Crystal & Symmetry & System & Theory & Remark & Result & experiment \\
\hline
magnesium peroxide & No. 166 & - & GW (G0W0 from LDA) & - & calculated energy band gap 5.21 eV & MgO2 (Pa-3): optical gap 4.41 eV (nanostructure, UV-Vis absorption) \\
CdHg$_{3}$S$_{3}$Te & No. 25 & - & DFT (PBEsol) & - & average volume per atom 22.1 Å^3/atom & - \\
Ga$_{3}$N$_{2}$As & No. 119 & - & AM05 & - & density of states within about 0.2 eV of the Fermi energy 0.089 states/eV per atom & - \\
PbSiBi$_{2}$ & No. 160 & - & HSE06 hybrid DFT & - & calculated energy band gap 0.00 eV & - \\
silicon & - & - & r2SCAN meta-GGA & doubtful: it includes the strain energy of another functional's geometry & energy with respect to the hexagonal diamond structure -13.40 meV atom⁻¹ & - \\
PdCuNiSn & No. 216 & at 7.5 GPa & SCAN & - & calculated energy band gap 0.00 eV & - \\
Ag$_{3}$Sb & No. 59 & +3% biaxial strain in the (010) plane & DFT (PBEsol) & - & average volume per atom 19.2 Å^3/atom & unstrained Ag3Sb (Pmmn): volume 19.03 Å³/atom (diffraction) \\
InHF$_{2}$ & No. 123 & -2.4% biaxial strain in the (001) plane & GW (G0W0 from PBE) & - & calculated energy band gap 3.77 eV & - \\
Zr$_{2}$SiN$_{4}$ & No. 6 & - & DFT (PBEsol) & doubtful & m$_{h}$* (harmonic average over directions) 1.655 m_e & - \\
Ta$_{4}$C$_{3}$N & No. 42 & - & MACE-MPA-0 (machine-learned potential) & - & average volume per atom 11.5 Å^3/atom & - \\
In$_{6}$PAs$_{4}$Sb & No. 6 & - & r2SCAN meta-GGA & - & minimum distance from As to its nearest neighbors 2.613 angstrom; longest As–X distance (X = first-shell neighbor) 2.690 angstrom & - \\
ordered Mg$_{0.5}$Zn$_{0.5}$O & No. 156 & -1% biaxial strain in the (0001) plane & LAK & - & strain energy E$_{s}$ 1.806 meV atom⁻¹; mean in-plane stress σ$_{∥}$ (positive = tensile) -2.255 GPa & - \\
YScAlN$_{3}$ & No. 156 & - & RPBE & - & m$_{h}$* (harmonic average over directions) 0.427 m_e & - \\
GaAlAsSb & No. 156 & -1% biaxial strain in the (0001) plane & DFT (PBE) & without LO-TO splitting & highest Γ-point phonon frequency 348 1/cm & - \\
InGaPAs & No. 156 & - & GFN1-xTB (tight binding) & - & average volume per atom 24.4 Å^3/atom & - \\
BiAlPAs & No. 160 & - & PET-OMat-S (machine-learned potential) & - & E$_{form}$ -0.09 eV atom⁻¹ & - \\